With HSE06 hybrid DFT, we obtain for Mg2V2O7 [P-1] (+1.5% biaxial strain in the (001) plane) a mean electron mass of 4.50 electron masses.
With LAK, we obtain for Al7As4Sb3 [R3] a mean electron mass of 0.35 electron masses.
With DFT (PBEsol), we obtain for In3AlO6 [R3] (at 9 GPa) a mean electron mass of 0.22 electron masses.
With DFT (PBEsol), we obtain for NaLiLuSbS4 [P2/m] a mean electron mass of 0.39 electron masses.
With r2SCAN meta-GGA, we obtain for K2SrMnV2O8 [P-3m1] a mean electron mass of 2.05 electron masses.
Calculations on CN2OSe2 [P212121] with rev-vdW-DF2 yield a mean electron mass of 1.33 electron masses.
With SOGGA, we obtain for ordered Zn0.4Cd0.6S0.6Se0.4 [R3m] a mean electron mass of 0.09 electron masses.
Calculations on alpha-stannous selenide [Pnma] (+1.5% strain along the [001] axis, no transverse cell relaxation) with rev-vdW-DF2 yield a mean electron mass of 0.18 electron masses.
Calculations on BiSeI (bismuth selenide iodide) [P2_1/m] (biaxially strained by +1% in the (100) plane) with rev-vdW-DF2 yield a mean electron mass of 0.22 electron masses.
With r²SCAN+D3(BJ), we obtain for monoclinic benzene (C6H6) ((001)-plane biaxial strain: +3%, cell clamped out of plane) a mean electron mass of 1.51 electron masses.
Calculations on wurtzite magnesium selenide [P6_3mc] (uniaxial strain ε = -1.5% along [11-20]) with HSE06 hybrid DFT yield a mean electron mass of 0.21 electron masses.
With DFT (PBEsol), we obtain for Pb3ZrTi2O9 [Pm] (+2.4% strain along the [001] axis, no transverse cell relaxation) (remark: doubtful) a mean electron mass of 1.63 electron masses.
With DFT (PBEsol), we obtain for Zn2MoO4 [C2/c] (+2.4% uniaxial strain along [010], other dimensions held) (remark: doubtful) a mean electron mass of 0.49 electron masses.
Calculations on Li2N2C2SO [Pm] with TASK (remark: doubtful) yield a mean electron mass of 1.07 electron masses.
Calculations on Sr2CdSeO6 [Fm-3m] with DFT (PBEsol) yield a mean electron mass of 0.21 electron masses.
Calculations on Cd6TiO8 [Fm-3m] (4 GPa) with MGGAC yield a mean electron mass of 0.24 electron masses.
With HSE06 hybrid DFT, we obtain for Si (elemental silicon) [C2/m] (biaxially strained by +1.2% in the (010) plane) a mean electron mass of 0.29 electron masses. In experiments on unstrained Si (Fd-3m), the electron mass is 0.26 mₑ (a conductivity mass).
Calculations on InBr (indium monobromide) [Pm-3m] with HSE06 hybrid DFT yield a mean electron mass of 0.18 electron masses.
Calculations on carbon dioxide phase III (8 GPa) with DFT-LDA yield a mean electron mass of 1.04 electron masses.
With r2SCAN meta-GGA, we obtain for La2ZnPtO6 [C2/m] (remark: doubtful) a mean electron mass of 1.29 electron masses.
With vdW-DF2, we obtain for Mg2Ta2O7 [Fd-3m] a mean electron mass of 0.48 electron masses.
With r2SCAN meta-GGA, we obtain for PbCdF4 [P4/mmm] (5 GPa) a mean electron mass of 0.47 electron masses.
With DFT (PBEsol), we obtain for GaAl3BN5 [Cm] a mean electron mass of 0.39 electron masses.
Calculations on BaSr2Sc4O9 [R-3m] with mBEEF yield a mean electron mass of 0.78 electron masses.